Computed values

crystal, space group, system, method, remark, result, expt.
LiAlSi7As2, C2/m, -, DFT-HSE06, -, lattice thermal conductivity in its best direction at 300 K by the Boltzmann equation in HSE06 19.52 W/(m K), -
zircon-type hafnium silicate, -, temperature: 300, DFT-HSE06, -, lattice thermal conductivity in its best direction at 300 K by the Boltzmann equation in HSE06 22.13 W/(m K); mean lattice thermal conductivity with one isotope of each element at 300 K by the Boltzmann equation in HSE06 20.10 W/(m K); share of the heat-carrying phonons' scattering that is by four-phonon collisions at 300 K by the Boltzmann equation in HSE06 3.1 %; free path beyond which half of the heat is carried at 300 K by the Boltzmann equation in HSE06 82.8 nm; lattice thermal conductivity along a at 300 K by the Boltzmann equation in HSE06 18.88 W/(m K); lattice thermal conductivity along b at 300 K by the Boltzmann equation in HSE06 18.88 W/(m K), "thermal conductivity = 11 W/(m K) (polycrystal, 295 K)"
SnCoNb half-Heusler, -, temperature: 300, DFT-HSE06, -, lattice thermal conductivity in its best direction at 300 K by the Boltzmann equation in HSE06 23.90 W/(m K); mean lattice thermal conductivity with one isotope of each element at 300 K by the Boltzmann equation in HSE06 24.59 W/(m K); share of the heat-carrying phonons' scattering that is by four-phonon collisions at 300 K by the Boltzmann equation in HSE06 3.2 %; free path beyond which half of the heat is carried at 300 K by the Boltzmann equation in HSE06 56.6 nm; lattice thermal conductivity along a at 300 K by the Boltzmann equation in HSE06 23.90 W/(m K); lattice thermal conductivity along b at 300 K by the Boltzmann equation in HSE06 23.90 W/(m K), "thermal conductivity = 10.8 W/(m K) (polycrystal, 95% dense, 295 K, less the electrons' part, laser flash)"
SnZrO4, "Cmmm, orthorhombic", temperature: 300, DFT-HSE06, -, lattice thermal conductivity in its best direction at 300 K by the Boltzmann equation in HSE06 40.75 W/(m K); mean lattice thermal conductivity with one isotope of each element at 300 K by the Boltzmann equation in HSE06 31.05 W/(m K); share of the heat-carrying phonons' scattering that is by four-phonon collisions at 300 K by the Boltzmann equation in HSE06 3.5 %; free path beyond which half of the heat is carried at 300 K by the Boltzmann equation in HSE06 63.5 nm; lattice thermal conductivity along a at 300 K by the Boltzmann equation in HSE06 25.56 W/(m K); lattice thermal conductivity along b at 300 K by the Boltzmann equation in HSE06 24.19 W/(m K), -
triclinic perovskite bismuth nickelate, -, temperature: 300, DFT-HSE06, without scattering by spins, lattice thermal conductivity in its best direction at 300 K by the Boltzmann equation in HSE06 2.84 W/(m K); mean lattice thermal conductivity with one isotope of each element at 300 K by the Boltzmann equation in HSE06 2.30 W/(m K); lattice thermal conductivity along a at 300 K by the Boltzmann equation in HSE06 2.63 W/(m K); lattice thermal conductivity along b at 300 K by the Boltzmann equation in HSE06 2.04 W/(m K); lattice thermal conductivity along c at 300 K by the Boltzmann equation in HSE06 2.18 W/(m K), -
WYN3, "Pnma, orthorhombic", temperature: 300, DFT-HSE06, -, lattice thermal conductivity in its best direction at 300 K by the Boltzmann equation in HSE06 10.83 W/(m K); mean lattice thermal conductivity with one isotope of each element at 300 K by the Boltzmann equation in HSE06 6.87 W/(m K); share of the heat-carrying phonons' scattering that is by four-phonon collisions at 300 K by the Boltzmann equation in HSE06 7.7 %; free path beyond which half of the heat is carried at 300 K by the Boltzmann equation in HSE06 41.5 nm; lattice thermal conductivity along a at 300 K by the Boltzmann equation in HSE06 5.43 W/(m K); lattice thermal conductivity along b at 300 K by the Boltzmann equation in HSE06 10.83 W/(m K), -
IrSbTe, P213, "temperature: 300, grain: 50", DFT-HSE06, -, lattice thermal conductivity in its best direction at 300 K by the Boltzmann equation in HSE06 22.46 W/(m K); mean lattice thermal conductivity with one isotope of each element at 300 K by the Boltzmann equation in HSE06 23.46 W/(m K); share of the heat-carrying phonons' scattering that is by four-phonon collisions at 300 K by the Boltzmann equation in HSE06 3.4 %; free path beyond which half of the heat is carried at 300 K by the Boltzmann equation in HSE06 91.9 nm; lattice thermal conductivity along a at 300 K by the Boltzmann equation in HSE06 22.46 W/(m K); lattice thermal conductivity along b at 300 K by the Boltzmann equation in HSE06 22.46 W/(m K), -
Pd3CuO4, "Pmna, orthorhombic", temperature: 300, DFT-HSE06, without scattering by spins, lattice thermal conductivity in its best direction at 300 K by the Boltzmann equation in HSE06 77.70 W/(m K); mean lattice thermal conductivity with one isotope of each element at 300 K by the Boltzmann equation in HSE06 81.30 W/(m K); lattice thermal conductivity along a at 300 K by the Boltzmann equation in HSE06 77.70 W/(m K); lattice thermal conductivity along b at 300 K by the Boltzmann equation in HSE06 67.41 W/(m K); lattice thermal conductivity along c at 300 K by the Boltzmann equation in HSE06 77.50 W/(m K), -
antifluorite potassium oxide, -, temperature: 300, DFT-HSE06, -, lattice thermal conductivity in its best direction at 300 K by the Boltzmann equation in HSE06 3.70 W/(m K); mean lattice thermal conductivity with one isotope of each element at 300 K by the Boltzmann equation in HSE06 3.72 W/(m K); share of the heat-carrying phonons' scattering that is by four-phonon collisions at 300 K by the Boltzmann equation in HSE06 19.0 %; free path beyond which half of the heat is carried at 300 K by the Boltzmann equation in HSE06 7.7 nm; lattice thermal conductivity along a at 300 K by the Boltzmann equation in HSE06 3.70 W/(m K); lattice thermal conductivity along b at 300 K by the Boltzmann equation in HSE06 3.70 W/(m K), -
Ta3ScO6, "P63/mcm, hexagonal", -, DFT-HSE06, -, lattice thermal conductivity in its best direction at 300 K by the Boltzmann equation in HSE06 50.96 W/(m K), -
Mo2WSnO8, "C2/m, monoclinic", -, DFT-HSE06, -, lattice thermal conductivity in its best direction at 300 K by the Boltzmann equation in HSE06 27.19 W/(m K), -
BeH2, I-42d, temperature: 300, DFT-HSE06, -, lattice thermal conductivity in its best direction at 300 K by the Boltzmann equation in HSE06 18.27 W/(m K); mean lattice thermal conductivity with one isotope of each element at 300 K by the Boltzmann equation in HSE06 17.18 W/(m K); share of the heat-carrying phonons' scattering that is by four-phonon collisions at 300 K by the Boltzmann equation in HSE06 38.6 %; free path beyond which half of the heat is carried at 300 K by the Boltzmann equation in HSE06 13.7 nm; lattice thermal conductivity along a at 300 K by the Boltzmann equation in HSE06 18.27 W/(m K); lattice thermal conductivity along b at 300 K by the Boltzmann equation in HSE06 18.27 W/(m K), -